Simulation summary

crystal & space group & system & experimental value & method & remark & result \\
\hline
Mo2 Nb1 S8 W1 & Pmm2 & - & - & GFN1-xTB (tight binding) & without LO-TO splitting & highest zone-center phonon 407 cm⁻¹ \\
In1 N2 Sc1 & R$\bar{3}$m & (0001) biaxial strain, ε = -0.5% & - & PBE & - & lattice constant a 3.256 Å; lattice constant c 31.87 Å; density 6.397 g/cm³; mean distance to the nearest neighbour 2.287 Å; shortest distance from Sc to its first shell of neighbours 2.255 Å; longest distance from Sc to its first shell of neighbours 2.286 Å \\
Cd1 Pb1 S2 & I4/mcm & - & - & MACE-MPA-0 (machine-learned potential) & - & formation energy -0.43 eV per atom \\
As2 Cu2 Sr1 & I4/mmm & - & band gap 0 eV (a metal, no gap) & PBEsol & - & theoretical band gap 0.00 eV \\
Na1 O2 V1 & C2/m & - & ordered moment 0.98 μB (powder, for V) & r2SCAN & - & largest spin moment on one atom 1.844 μB \\
Ge6 Si1 Sn1 & Cm & (001) biaxial strain, ε = -1.5% & - & GFN1-xTB (tight binding) & - & density of states within about 0.2 eV of the Fermi level 0.071 states/eV per atom; energy relative to the unstrained cell 3.748 meV/atom; mean in-plane stress, positive in tension -1.624 GPa \\
zincblende zinc(II) sulfide & - & -1% [110] uniaxial strain & unstrained ZnS (sphalerite, F-43m): band gap 3.6 eV (at Γ) & PBE+D3(BJ) & - & theoretical band gap 2.14 eV \\
IrWO5 & Amm2 & -0.8% biaxial strain in the (001) plane & - & r2SCAN & - & longest distance from O to its first shell of neighbours 2.090 Å; strain normal to the (001) plane 0.328 % \\
NbVN2 & Cm & - & - & PBE & - & formation energy -1.09 eV per atom \\
Ir2ClBr5 & Amm2 & - & - & r2SCAN & - & hole mass (harmonic mean over directions) 2.775 m_e \\
Hf1 Si4 Ti1 Zr2 & Pmm2 & - & - & PBE & - & density of states within about 0.2 eV of the Fermi level 0.406 states/eV per atom \\
Al1 Mn2 Nb1 & Fm$\bar{3}$m & - & - & AM05 & - & theoretical band gap 0.00 eV \\
Ca2 In2 O5 & Pmm2 & - & - & r2SCAN & - & electron effective mass 0.31 electron masses \\
C5 Mo1 Si4 & P3m1 & +0.8% [11$\bar{2}$0] uniaxial strain & - & PET-OMAD-S (machine-learned potential) & - & volume 10.8 Å³ per atom \\
Bi3 Ge4 In1 Te10 & Pm & - & - & WC & - & theoretical band gap 0.21 eV \\
Ge1 Si2 Sn1 & Pmm2 & [100], [001] shear strain component = +3% & - & PBEsol & - & energy relative to the unstrained cell 3.557 meV/atom; shear stress 1.599 GPa \\
Ge1 Sb1 Sc1 Te4 & I$\bar{4}$m2 & - & - & BLYP & - & theoretical band gap 0.00 eV \\
Al2 As1 P1 & R3m & -0.5% [1$\bar{1}$00] uniaxial strain & - & PBEsol & - & theoretical smallest direct gap 2.103 eV \\
As1 Ga2 P1 & P3m1 & - & - & r²SCAN+D3(BJ) & - & formation energy -0.45 eV per atom \\
Ba2 Hf1 O6 Zr1 & P4/mmm & initial space group P4mm & - & vdW-DF-cx & doubtful: it includes the strain energy of another functional's geometry & formation energy -3.73 eV per atom \\
LiPdSn2 & Fm-3m & on the lattice of LiPdGa2 & - & PBEsol & - & density of states within about 0.2 eV of the Fermi level 0.357 states/eV per atom; mean Fermi velocity 7.722 10⁵ m/s \\
sodium iodide & Pm$\bar{3}$m & - & NaI (Fm-3m): volume 33.90 Å³/atom (diffraction) & r2SCAN & - & volume 32.9 Å³ per atom \\
S3 Se2 Te3 W4 & Pm & +3% (001) biaxial strain, out-of-plane dimension fixed & - & rev-vdW-DF2 & - & mean in-plane stress, positive in tension 5.625 GPa \\
Cd1 Ni1 Pd2 & Pmm2 & ferromagnetic (010) planes stacked antiferromagnetically & - & PBE & doubtful & density of states within about 0.4 eV of the Fermi level 0.939 states/eV per atom \\